First-principles data

## HfBiZn (P4/mmm), (110) surface, 6.8 Å film
PBEsol results
remark: doubtful: the cells may differ in a second way, such as a distortion that only some of them made, so their differences needn't come from the stated change
work function: 4.39 eV

## HfTaB2(110) surface (P4/mmm), 9.3 Å thick film
r²SCAN+rVV10 results
work function: 5.10 eV

## Cr2C(10-10) surface (P-3m1), 7.3 Å thick film
PBEsol results
remark: doubtful
density of states within about 0.2 eV of the Fermi level: 0.852 states/eV per atom

## ordered Cd0.5Zn0.5O (Cm)
MACE-MPA-0+D3(BJ) (machine-learned potential) results
formation energy: -1.35 eV per atom

## cubic GaN
PBEsol results
lattice constant a: 4.497 Å
density: 6.117 g/cm³
mean distance to the nearest neighbour: 1.947 Å
mean distance from Ga to its 4 nearest neighbours: 1.947 Å
measured: a = 4.52 Å (cubic, 300 K), density 6.095 g/cm³ (zincblende)

## Fe3Co4Ni5 (Pm)
PBEsol results
lattice constant a: 4.913 Å
lattice constant b: 3.508 Å
lattice constant c: 7.759 Å

## delta-GaSe (P63mc), sheet, 3 layers
PBE0@PBE results
ionization energy: 6.04 eV
measured: GaSe (P-6m2): ionisation energy 5.4 eV (ultraviolet photoemission in ultrahigh vacuum)

## rhombohedral perovskite KNbO3, Ta-for-Nb substitution (TaNb), 1 in every 9 substituted
PET-OMat-S (machine-learned potential) results
substitution energy: -1.09 eV

## CoNi2Si6 (P-3m1), In substituting for Si (next to 4 Ni), 16.7% In
LDA (VWN) results
density of states within about 0.4 eV of the Fermi level: 0.294 states/eV per atom

## Si3Ge2Sn (P3m1), As-for-Ge substitution (AsGe) (site 4 of 4), 1 in every 12 substituted
PBE results
computed gap between filled and empty levels: 0.000 eV

## Ga4C (R-3m), neutral C vacancy defect (VC) (2-fold site), supercell of 30 atoms
PBEsol results
density of states within about 0.4 eV of the Fermi level: 0.298 states/eV per atom

## Te2Se(100) surface (C2), 10.8 Å thick film
PBEsol results
surface energy: 0.22 J/m²